Simulation summary

* LaY3Cr4O12 (Pm): hybrid DFT (HSE06) calculated electronic band gap 4.39 eV
* Rb4SiS4 (P4_2/nmc, tetragonal): r²SCAN+rVV10 calculated electronic band gap 3.21 eV
* Zr2MnNa2Se6 (C2/m, monoclinic): hybrid DFT (HSE06) calculated electronic band gap 1.64 eV
* Li3Ta3TeO12 (P1): DFT (r2SCAN) calculated electronic band gap 3.14 eV
* CrAsSe3 (Pnma, orthorhombic): hybrid DFT (HSE06) calculated electronic band gap 1.07 eV
* Sr6MnO8 (Fm-3m): hybrid DFT (HSE06) calculated electronic band gap 3.35 eV
* Zn8CuPd4 (Pmm2, orthorhombic): DFT (r2SCAN) calculated electronic band gap 0.00 eV
* K3Cu2Cl9 (P-3m1): hybrid DFT (HSE06) calculated electronic band gap 1.16 eV
* PdAgLa2O6 (P-1, triclinic): hybrid DFT (HSE06) calculated electronic band gap 1.02 eV
* PaSnS4 (C2/m): r²SCAN+rVV10 calculated electronic band gap 0.00 eV
* Sn2Ir2Ba (I4/mmm, tetragonal): hybrid DFT (HSE06) calculated electronic band gap 0.00 eV
* Al2SrO4 (P6_3, hexagonal): GW (G0W0@r²SCAN) calculated electronic band gap 7.19 eV; vs lab value: Al2SrO4 (P21): optical gap 6.5 eV (onset of fundamental absorption in VUV spectra)
* CuY2Ge (Amm2, orthorhombic): DFT (r2SCAN) calculated electronic band gap 0.00 eV
* VAlLi2O4 (P-1, triclinic): hybrid DFT (HSE06) calculated electronic band gap 2.94 eV
* CoBaF5 (P2_12_12_1, orthorhombic): hybrid DFT (HSE06) calculated electronic band gap 4.27 eV
* AlCoCuSe4 (P4_122, tetragonal): hybrid DFT (HSE06) calculated electronic band gap 0.00 eV
* CuK6Si2O8 (P-1, triclinic): hybrid DFT (HSE06) calculated electronic band gap 3.80 eV
* MnV3Se6 (R3): hybrid DFT (HSE06) calculated electronic band gap 0.00 eV
* AmCe4O10 (I4/mmm, tetragonal): hybrid DFT (HSE06) calculated electronic band gap 1.65 eV
* PtCa2Ge3 (Fmmm, orthorhombic): DFT (r2SCAN) calculated electronic band gap 0.00 eV
* RuNiTlCl6 (P312, trigonal): r²SCAN+U+rVV10 calculated electronic band gap 0.54 eV
* FeGeOS (Pca21): DFT (r2SCAN) calculated electronic band gap 0.82 eV
* Sr5Ca3Mn5Ti3O24 (P1): hybrid DFT (HSE06) calculated electronic band gap 2.08 eV
* C2H3KN4O4 (P2_1/c, monoclinic): hybrid DFT (HSE06) calculated electronic band gap 3.30 eV
* RhSbO4 (I4_1md, tetragonal): hybrid DFT (HSE06) calculated electronic band gap 1.98 eV
* HfPSe (P4/nmm, tetragonal): hybrid DFT (HSE06) calculated electronic band gap 0.00 eV
* TaPrO4 (P2_1/c, monoclinic): GW (G0W0@r²SCAN) (remark: 4f levels left out) calculated electronic band gap 5.61 eV
* Hg2AgBr5 (Cm, monoclinic): hybrid DFT (HSE06) calculated electronic band gap 1.93 eV
* PdCoRb2O4 (Amm2, orthorhombic): hybrid DFT (HSE06) calculated electronic band gap 2.31 eV
* lepidocrocite (FeO2H) (Cmcm, orthorhombic): hybrid DFT (HSE06) calculated electronic band gap 3.22 eV
* Sc3Rh5Si2 (P4/mbm): DFT (r2SCAN) calculated electronic band gap 0.00 eV
* RuNiRbBr6 (P312, trigonal): r²SCAN+U+rVV10 calculated electronic band gap 0.60 eV